DFT results

Task: estimate the LAK result for Ti₂VSi₃ [Amm2, #38] (+1% biaxial strain in the (010) plane, other dimensions held).
Answer: electronic density of states near the Fermi level (within about 0.2 eV) 0.511 states/eV per atom

Q: What does ωB97X give for powellite (calcium molybdate) (+4.5% shear strain between [110] and [001])?
A: The computed minimum direct band gap is 10.20 eV.
In the lab, unstrained CaMoO4 (tetragonal scheelite, I41/a) shows a band gap of 4.5 eV (single crystal, optical absorption).

Q: What does r²SCAN give for MnNi2Bi [P4/mmm]?
A: The magnetic moment per atom is 0.00 Bohr magnetons per atom.

Task: estimate the SCAN0 result for TlGaSSe [P6₃mc, #186] (+3.6% uniaxial strain along [11-20]).
Answer: computed minimum direct band gap 1.500 eV

Q: What does PET-OMat-S (machine-learned potential) give for TaVIr₁₀ [Imm2, #44] (+3.6% biaxial strain in the (001) plane)?
A: The volume per atom is 15.3 Å³/atom.

Task: estimate the GGA-PBEsol result for Y₃MnAl₃Si₂ [P6̄2m, #189].
Answer: electronic density of states near the Fermi level (within about 0.2 eV) 0.569 states/eV per atom, spin polarization ratio near the Fermi energy -54.10 % and maximum local spin moment 2.114 μ_B

Task: estimate the r2SCAN+SOC result for Hf5TaAg2 [P-4m2] (+2.4% uniaxial strain along [001]).
Answer: electronic density of states near the Fermi level (within about 0.2 eV) 0.873 states/eV per atom

Q: What does LDA (VWN) give for ScRhNiSn [F4̄3m, #216]?
A: The electronic density of states near the Fermi level (within about 0.2 eV) is 0.696 states/eV per atom and the ⟨v_F⟩ is 4.271 10⁵ m/s.

Q: What does LDA give for NbWRuNi₅ [Pmm2, #25]?
A: The electronic density of states near the Fermi level (within about 0.2 eV) is 1.235 states/eV per atom.

Q: What does PBE0 give for CuZnHgBTe₄ [I4̄, #82]?
A: The computed minimum direct band gap is 1.708 eV.

Task: estimate the r²SCAN result for Sr₄Ga₆O₁₂S [I4̄3m, #217] (+1.5% biaxial strain in the (001) plane).
Answer: strain energy per atom 1.741 meV per atom and avg. in-plane stress (+ = tension) 1.058 GPa

Q: What does HISS give for Lu2Cu2SrPbS6 [Amm2]?
A: The computed minimum direct band gap is 3.109 eV.